First-principles data

Ga<sub>2</sub>AlAs<sub>2</sub>Sb [Imm2] | r²SCAN | volume: 24.8 Å³/atom
CuCdGa<sub>4</sub>Bi<sub>4</sub> [C222], at 4.5 gigapascals | SevenNet-0 (machine-learned potential) | volume: 23.8 Å³/atom
Ti7NiSi8 [Pm], -1.2% biaxial strain in the (001) plane | SevenNet-l3i5 (machine-learned potential) | volume: 14.4 Å³/atom
ordered Na<sub>0.5</sub>Li<sub>0.5</sub>TaO<sub>3</sub> [R3] | MACE-MPA-0 (machine-learned potential) | volume: 12.5 Å³/atom
InF<sub>3</sub> [R-3c], at 5 gigapascals | r²SCAN | volume: 12.9 Å³/atom; vs experiment: InF3 (R-3c) at ambient pressure: volume 15.19 Å³/atom (diffraction)
ordered Sb<sub>0.5</sub>P<sub>0.5</sub>AsGa [Imm2] | GGA-PBE | volume: 26.4 Å³/atom
Os<sub>2</sub>B<sub>3</sub>C [Pmn2<sub>1</sub>] | PET-OMat-S (machine-learned potential) | volume: 9.2 Å³/atom
SnWO<sub>5</sub> [Pmn2<sub>1</sub>] | GGA-PBE | volume: 14.8 Å³/atom
ordered In<sub>0.25</sub>Ga<sub>0.75</sub>Te<sub>0.25</sub>Se<sub>0.75</sub> [P3m1], under uniaxial strain of +2% in the [11-20] direction | PET-OMat-S+D3(BJ) (machine-learned potential) | volume: 27.3 Å³/atom
Ge11Sn [P3m1] | r2SCAN+D3(BJ) | volume: 23.6 Å³/atom
SnGeO4 [Cmmm], -3% biaxial strain in the (010) plane | CHGNet 0.3.0 (machine-learned potential) | volume: 10.6 Å³/atom
LiNbO3-type ZnGeO3 [R3c], +1% biaxial strain in the (0001) plane | GGA-PBEsol | volume: 9.7 Å³/atom
ferruccite (NaBF<sub>4</sub>) | GGA-PBEsol | volume: 12.2 Å³/atom; vs experiment: volume 12.11 Å³/atom (diffraction)
ordered SnS<sub>0.5</sub>Se<sub>1.5</sub> [P3m1], biaxial ε<sub>∥</sub> = -2.25%, (0001) plane | PBE+D3(BJ) | volume: 24.2 Å³/atom
FeNbO<sub>4</sub> [Cmmm], ferromagnetic (010) sheets with alternating magnetization | DFT-LDA | volume: 10.6 Å³/atom; vs experiment: FeNbO4 (P2/c): volume 10.82 Å³/atom (diffraction)
B4N3P [Imm2] | PBE+D3(BJ) | volume: 10.4 Å³/atom
PdIn<sub>3</sub> [Pm-3m] | LAK | volume: 22.9 Å³/atom
Li<sub>3</sub>FeN<sub>2</sub> [Ibam], at 4 gigapascals | MACE-MPA-0 (machine-learned potential) | volume: 8.9 Å³/atom
Cu<sub>6</sub>Hg<sub>3</sub>As<sub>4</sub>S<sub>12</sub> [R3] | GGA-PBEsol | volume: 19.8 Å³/atom; vs experiment: volume 20.31 Å³/atom (diffraction)
ZrGeO<sub>4</sub> [Pmma] | GGA-PBEsol | volume: 12.4 Å³/atom; vs experiment: ZrGeO4 (I41/a): volume 10.41 Å³/atom (diffraction)
Rb<sub>6</sub>AuCuO<sub>2</sub> [P-6m2], biaxial ε<sub>∥</sub> = +1.2%, (0001) plane | GGA-PBEsol | volume: 34.1 Å³/atom
HfNb3O8 [Cmmm] | GGA-PBEsol | volume: 11.9 Å³/atom
HgIn<sub>2</sub>S<sub>4</sub> [I-4], at 2 gigapascals | GGA-PBE | volume: 25.4 Å³/atom; vs experiment: HgIn2S4 (Fd-3m) at ambient pressure: volume 22.57 Å³/atom (diffraction)
CsCl-type PdIn | GGA-PBE | volume: 18.0 Å³/atom